trigonal MgSnN₂ (magnesium tin nitride) (space group No. 156) was studied in PET-OMat-S+D3(BJ) (machine-learned potential), where its bulk modulus equals 120 GPa.
A 2D form of HfTiSe₄ (+2.25% in-plane biaxial strain) was studied in LDA+SOC, where its calculated band gap equals 0.00 eV.
monoclinic H₄MnO₂BrCl (space group No. 8) ([010] axis strained uniaxially by +1%) was studied in GGA-PBE, where its volume equals 15.3 Å³/atom.
Within rSCAN, a 2D form of GaTe (gallium monotelluride) is found to have a lowest optical phonon at the zone centre (negative if imaginary) of 46.70 cm⁻¹.
L12-ordered Fe₃Pt (+2% axial strain along [001] at fixed cross-section) was studied in GGA-PBE, where its magnetic moment equals 2.05 μB/atom. As measured, unstrained Fe0.75Pt0.25 (alloy, Fm-3m) has a saturation moment per atom of 2.27 μB (experiment).
Ga3AlP4 (space group R3m) (at 4.5 GPa) was studied in r2SCAN+rVV10, where its hole mass (harmonic mean over directions) equals 0.294 m_e.
monoclinic Sn₂GeSiO₈ (space group No. 6) was studied in PBE+D3(BJ), where its hole mass (harmonic mean over directions) equals 1.771 m_e.
hexagonal Gd₃RuIr (space group No. 176) was studied in PBE+U, where its formation energy equals -0.42 eV/atom.
Within GGA-PBE, monoclinic NiSnNb₂O₈ (space group No. 12) ((001) biaxial strain, ε∥ = +1%, ε⊥ = 0) (remark: doubtful) is found to have an electron effective mass of 5.83 m_e.
Within DFT-LDA, orthorhombic Al₄AsSb₃ (space group No. 65) (under 4 GPa) is found to have a density of states within about 0.2 eV of the Fermi level of 0.430 states/eV per atom.
Within HSE, a 2D form of Zr₄S₄Te₃Se (at the lattice parameters of Sn₄S₄Te₃Se) is found to have a calculated band gap of 0.44 eV.
monoclinic PtNi₇Ge₇Si (space group No. 8) was studied in r²SCAN, where its volume equals 13.5 Å³/atom.